DFT results

In experiments on AuCa2N (Cmcm), a = 3.581, b = 18.064, c = 4.919 Å (diffraction, on the paper's own axes). Calculations on AuCa2N (No. 63) with r2SCAN yield a mass density of 6.111 g/cm³, a mean nearest-neighbor separation of 2.522 Å, an a-axis lattice constant of 3.548 Å, a cell length b of 18.12 Å, a unit cell dimension c of 4.923 Å and a mean Au–neighbor distance (2 nearest neighbors) of 2.867 Å.

Calculations on NbNi (P4/mmm) with PBEsol yield a cell volume per atom of 13.7 Å^3/atom.